Computed values

Sc2PBi (space group P63/mmc), Sb substituting for Bi, 1 in 8 by DFT (r2SCAN) => length of lattice vector a 3.929 Å, cell length c 13.50 Å, avg. dopant–NN distance (6 neighbors) 2.953 Å, change in average atomic volume -0.312 %
CsCl-type AlPd, Co substituting for Al (Co<sub>Al</sub>), 1 in 16 by DFT (r2SCAN) => length of lattice vector a 3.049 Å, avg. dopant–NN distance (8 neighbors) 2.674 Å, change in average atomic volume -0.222 %
SSiY<sub>2</sub> (space group I4<sub>1</sub>/amd), Cl substituting for S (Cl<sub>S</sub>), 6.25% Cl by DFT (r2SCAN) => length of lattice vector a 5.706 Å, cell length c 11.47 Å, avg. dopant–NN distance (6 neighbors) 2.943 Å, change in average atomic volume 0.221 %
Li<sub>2</sub>S<sub>4</sub>ThTl<sub>2</sub> (space group C2/m), Cl substituting for S (Cl<sub>S</sub>) (next to 1 Li), 1 in 16 by DFT (r2SCAN) => length of lattice vector a 15.02 Å, lattice parameter b 4.180 Å, cell length c 7.503 Å, average distance from the dopant atom to the nearest neighboring atom 2.484 Å, change in average atomic volume 0.741 %
La4YCu5 (space group P4/mmm), K substituting for La (14-fold site), 25% K by DFT (r2SCAN) => length of lattice vector a 3.645 Å, cell length c 18.66 Å, avg. dopant–NN distance (14 neighbors) 3.679 Å, change in average atomic volume 5.586 %
Co7Cu3 (space group P-6m2), Ag substituting for Cu (site 2 of 2), 16.7% Ag by DFT (PBEsol) => length of lattice vector a 2.486 Å, cell length c 20.50 Å, avg. dopant–NN distance (12 neighbors) 2.621 Å, change in average atomic volume 2.910 %
Al<sub>3</sub>Ru<sub>2</sub> (space group I4/mmm), As substituting for Ru (As<sub>Ru</sub>), 25% As by DFT (r2SCAN) => length of lattice vector a 3.151 Å, cell length c 14.50 Å, avg. dopant–NN distance (14 neighbors) 2.900 Å, change in average atomic volume 6.288 %
Al<sub>2</sub>Ge<sub>2</sub>O<sub>7</sub> (space group C2/c) by DFT (r2SCAN) => length of lattice vector a 7.161 Å, lattice parameter b 7.741 Å, cell length c 9.723 Å, ρ<sub>calc</sub> 4.093 g/cm³, mean nearest-neighbour distance 1.741 Å, lattice angle β of the conventional cell 110.4 deg [measured: a = 7.132, b = 7.741, c = 9.702 Å (diffraction structure refinement, on the paper's own axes)]
Cd<sub>3</sub>PbSe<sub>2</sub>Te<sub>2</sub> (space group Amm2) by hybrid DFT (HSE06) => length of lattice vector a 4.480 Å, lattice parameter b 10.11 Å, cell length c 11.57 Å, ρ<sub>calc</sub> 6.068 g/cm³, mean nearest-neighbour distance 2.743 Å, closest atom–atom distance 2.645 Å
FeIr<sub>3</sub> (space group Pm-3m), Ru substituting for Fe (Ru<sub>Fe</sub>), 1 in 8 by DFT (r2SCAN) => length of lattice vector a 3.815 Å, avg. dopant–NN distance (12 neighbors) 2.689 Å, change in average atomic volume 0.315 %
IrLaSr (space group P2<sub>1</sub>/m), Pt substituting for Ir (Pt<sub>Ir</sub>), 1 in 8 by DFT (r2SCAN) => length of lattice vector a 5.620 Å, lattice parameter b 4.652 Å, cell length c 7.706 Å, avg. dopant–NN distance (7 neighbors) 3.088 Å, change in average atomic volume 0.938 %
CoTi<sub>2</sub> (space group I4/mmm) by DFT (r2SCAN) => length of lattice vector a 3.003 Å, cell length c 9.608 Å, ρ<sub>calc</sub> 5.927 g/cm³, mean nearest-neighbour distance 2.593 Å, mean nearest-neighbour (NN) distance of cobalt for a coordination number of 8 2.593 Å
Nb<sub>4</sub>RuV (space group P4/mmm), Pd substituting for Ru (Pd<sub>Ru</sub>), 1 in 4 by DFT (r2SCAN) => length of lattice vector a 3.215 Å, cell length c 9.621 Å, avg. dopant–NN distance (8 neighbors) 2.794 Å, change in average atomic volume 0.589 %
PRuS (space group P2<sub>1</sub>/c), Se substituting for S (Se<sub>S</sub>), 1 in 12 by hybrid DFT (HSE06) => length of lattice vector a 5.711 Å, lattice parameter b 5.758 Å, cell length c 5.784 Å, avg. dopant–NN distance (4 neighbors) 2.352 Å, change in average atomic volume 0.772 %
Hf2Ge (space group I4/mcm), Ir substituting for Hf, 1 in 16 by DFT (r2SCAN) => length of lattice vector a 6.520 Å, cell length c 5.316 Å, avg. dopant–NN distance (15 neighbors) 3.171 Å, change in average atomic volume -1.877 %
reidite (zirconium silicate) (space group I4<sub>1</sub>/a), Cd substituting for Si (Cd<sub>Si</sub>), 1 in 8 by DFT (r2SCAN) => length of lattice vector a 4.813 Å, cell length c 10.58 Å, avg. dopant–NN distance (4 neighbors) 2.066 Å, change in average atomic volume 3.553 %
SrCuGe3 (space group Fmm2) by DFT (r2SCAN) => length of lattice vector a 6.293 Å, lattice parameter b 6.336 Å, cell length c 10.01 Å, ρ<sub>calc</sub> 6.141 g/cm³, mean nearest-neighbour distance 2.636 Å, mean nearest-neighbour (NN) distance of strontium for a coordination number of 18 3.418 Å
CaMoO4 (space group C2/m), Lu substituting for Ca (site 1 of 2), 1 in 4 by DFT (PBEsol) => length of lattice vector a 10.98 Å, lattice parameter b 9.837 Å, cell length c 7.434 Å, avg. dopant–NN distance (6 neighbors) 2.228 Å, change in average atomic volume -2.570 %
Pb2Sn2HgS5 (space group Cm), Cl substituting for S (site 5 of 5), 1 in 15 by DFT (r2SCAN) => length of lattice vector a 7.424 Å, lattice parameter b 4.184 Å, cell length c 17.06 Å, avg. dopant–NN distance (6 neighbors) 3.132 Å, change in average atomic volume 2.182 %
auricupride (AuCu<sub>3</sub>), Ga substituting for Au (Ga<sub>Au</sub>), 1 in 8 by DFT (r2SCAN) => length of lattice vector a 3.727 Å, avg. dopant–NN distance (12 neighbors) 2.597 Å, change in average atomic volume -0.761 %
thortveitite-type In2Ge2O7 (space group C2/m), Fe substituting for In, 1 in 8 by DFT (r2SCAN) => length of lattice vector a 6.629 Å, lattice parameter b 8.774 Å, cell length c 4.927 Å, avg. dopant–NN distance (6 neighbors) 2.050 Å, change in average atomic volume -1.905 %
Ge<sub>3</sub>Y<sub>5</sub> (space group P6<sub>3</sub>/mcm), Bi substituting for Y (Bi<sub>Y</sub>) (8-fold site), 1 in 20 by DFT (r2SCAN) => length of lattice vector a 8.549 Å, cell length c 6.373 Å, avg. dopant–NN distance (8 neighbors) 3.186 Å, change in average atomic volume 0.132 %
Cu<sub>2</sub>GeSTe<sub>2</sub> (space group Cm) by DFT (r2SCAN) => length of lattice vector a 6.966 Å, lattice parameter b 12.25 Å, cell length c 4.167 Å, ρ<sub>calc</sub> 5.675 g/cm³, mean nearest-neighbour distance 2.386 Å, mean nearest-neighbour (NN) distance of tellurium for a coordination number of 4 2.571 Å
KP2BiSe6 (space group P21), tin substituting for bismuth, 1 out of 4 by hybrid DFT (HSE06) => length of lattice vector a 7.039 Å, lattice parameter b 7.772 Å, cell length c 10.62 Å, avg. dopant–NN distance (9 neighbors) 3.215 Å, change in average atomic volume -0.485 %
NaS<sub>2</sub>Sc (space group R-3m), As substituting for S (As<sub>S</sub>), 1 in 14 by DFT (r2SCAN) => length of lattice vector a 3.762 Å, cell length c 19.92 Å, avg. dopant–NN distance (6 neighbors) 2.797 Å, change in average atomic volume 1.301 %
Mg<sub>2</sub>O<sub>3</sub>Zn (space group P4<sub>2</sub>/mmc), Li substituting for Zn (Li<sub>Zn</sub>), 1 in 4 by DFT (r2SCAN) => length of lattice vector a 5.551 Å, cell length c 5.578 Å, avg. dopant–NN distance (4 neighbors) 2.010 Å, change in average atomic volume -0.899 %
Cd<sub>2</sub>Pb<sub>2</sub>S<sub>3</sub>Te (space group Pm), Sb substituting for Pb (Sb<sub>Pb</sub>) (4-fold site), 1 in 8 by DFT (r2SCAN) => length of lattice vector a 7.230 Å, lattice parameter b 4.276 Å, cell length c 7.777 Å, avg. dopant–NN distance (4 neighbors) 2.728 Å, change in average atomic volume -1.072 %
AlAs<sub>2</sub>B (space group P1) by DFT (r2SCAN) => length of lattice vector a 3.664 Å, lattice parameter b 6.543 Å, cell length c 9.693 Å
cadmium diarsenide (space group I4<sub>1</sub>22) by DFT (r2SCAN) => length of lattice vector a 8.050 Å, cell length c 4.708 Å [measured: a = 7.95, c = 4.67 Å (powder, X-ray diffraction)]
HfZr<sub>2</sub> (space group Cmcm) by DFT (r2SCAN) => length of lattice vector a 3.231 Å, lattice parameter b 16.78 Å, cell length c 5.105 Å, ρ<sub>calc</sub> 8.660 g/cm³, mean nearest-neighbour distance 3.159 Å, closest atom–atom distance 3.152 Å
L11 CuPt (space group R-3m), Sn substituting for Pt (Sn<sub>Pt</sub>), 6.25% Sn by DFT (r2SCAN) => length of lattice vector a 2.736 Å, cell length c 12.75 Å, avg. dopant–NN distance (12 neighbors) 2.722 Å, change in average atomic volume 1.208 %
BaScIrO6 (space group P312) by DFT (r2SCAN) => length of lattice vector a 5.341 Å, cell length c 5.679 Å